Computed values

tetragonal Zn7CuO8 in P4/mmm by DFT-PBEsol => average DOS within approximately ±0.4 eV of the Fermi level 0.133 states/eV per atom, spin polarization P close to the Fermi level -11.56 %, Hill-averaged shear modulus G_H 63.46 GPa, Hill-averaged Young's modulus 171.2 GPa, C11 249.3 GPa, C12 157.4 GPa
GdCoPbSi2 in Ama2 by HISS => calculated energy gap 0.00 eV
cubic VMnFeSn in F-43m by MS-PBEl => average volume per atom 13.0 Å³ per atom
tetragonal Li4NI in P4/nmm by r2SCAN+D3(BJ) => hole effective mass (harmonic mean over directions) 0.988 m₀
triclinic C8H16N2O8S2 in P-1, uniaxially strained by -0.5% along [001] by HSE06+D3 => calculated energy gap 4.79 eV
orthorhombic PbGe2Si5 in Pmm2 by DFT-PBEsol => compression modulus 73 GPa
rhombohedral MnCN2 in R-3m by PBEsol+DMFT => largest lasting magnetic moment of any d shell in the paramagnetic regime 4.763 μ_B, largest unscreened (instantaneous) d-shell local moment 4.788 μ_B
rhombohedral CdScSbS in R3m by DFT-PBEsol (remark: doubtful: the gap is so narrow that the bands may be inverted) => hole effective mass (harmonic mean over directions) 1.133 m₀
monoclinic Pb3ZrTiSnO9 in Cm, ε_biax = -0.5% in the (010) plane by DFT-HSE06 => calculated E_g^dir 4.045 eV
tetragonal Ti5Mo2 in I4/mmm by HISS => calculated energy gap 0.00 eV
NaSrLaBr6 in P3 by DFT-HSE06 => unit-cell edge length a 8.081 Å, c-axis length 4.692 Å, D_calc 4.561 g/cc, average nearest-neighbor distance 3.089 Å
CuZrF6 in P-1 by LDA (VWN) => largest atomic spin magnetic moment 0.000 μ_B
monoclinic Cu2CdGeSe2Te2 in C2, ε_biax = -2.4% in the (010) plane by DFT-PBEsol => average volume per atom 24.8 Å³ per atom
cubic Hf2Co6B in Fm-3m by MACE-MPA-0 (machine-learned potential) => compression modulus 183 GPa
orthorhombic Cs2TlI3 in Immm by PET-OMAD-S (machine-learned potential) => E_f -1.33 eV per atom
SrLa2SnO6 in R3, R3 order with 67% unlike pairs by SevenNet-l3i5 (machine-learned potential) (remark: doubtful: a label or description may not fit the structure that was computed) => average volume per atom 16.0 Å³ per atom
Ca3ScAu4 in P4/mmm, -4.5% biaxial strain in the (001) plane by DFT-r2SCAN => average volume per atom 21.5 Å³ per atom
cubic ZnTiF6 in Fm-3m by vdW-DF2 => wavenumber of the lowest-lying optical phonon at the Brillouin zone centre (negative if imaginary) -51.94 1/cm
orthorhombic ordered Sn0.75Ge0.25O2 in C222 by SG4 => hole effective mass (harmonic mean over directions) 3.063 m₀
triclinic C48H26N20 in P-1, at a pressure of 1.5 GPa by HISS (remark: doubtful: the gap is so narrow that the bands may be crossed or inverted) => calculated E_g^dir 0.206 eV
monoclinic Mg5VO6 in C2/m by DFT-HSE06 => total magnetic moment per atom 0.25 μB per atom
Cd4ZnS4Se in R3m by SevenNet-0 (machine-learned potential) => E_f -0.66 eV per atom
tetragonal Pb3CdSe4 in I4/mmm, at a pressure of 4 GPa by WC => average volume per atom 25.9 Å³ per atom
In3GaP4 in I-42m, on the lattice of In3GaAs4 by PET-OMat-S+D3(BJ) (machine-learned potential) => compression modulus 36 GPa
tetragonal TaZrTi2O8 in P422 by DFT-r2SCAN => average volume per atom 10.3 Å³ per atom
tetragonal Zr5Ni2Ag in P-4m2 by DFT-r2SCAN => average volume per atom 18.7 Å³ per atom
cubic UTi2 in Fd-3m by SevenNet-l3i5 (machine-learned potential) => wavenumber of the lowest-lying optical phonon at the Brillouin zone centre (negative if imaginary) -76.60 1/cm
C18H15BrF3NO in P1 by rVV10 (remark: doubtful: the cell isn't fully relaxed) => average volume per atom 10.2 Å³ per atom; vs experimental value: volume 10.73 Å³/atom (233 K, diffraction)
orthorhombic HfNb3Mo2Ge4 in Amm2 by PET-OMat-S (machine-learned potential) (remark: without LO-TO splitting) => ω_max(Γ) 281 1/cm
monoclinic Au2Ag3 in P2/m by DFT-PBEsol => average volume per atom 16.7 Å³ per atom
monoclinic SnAu2SbBi2 in Cm, at a pressure of 3 GPa by PET-OMAD-S (machine-learned potential) (remark: doubtful) => average volume per atom 25.8 Å³ per atom
Sc2CI2 in R-3m, started as R-3m by DFT (LDA) => E_f -1.32 eV per atom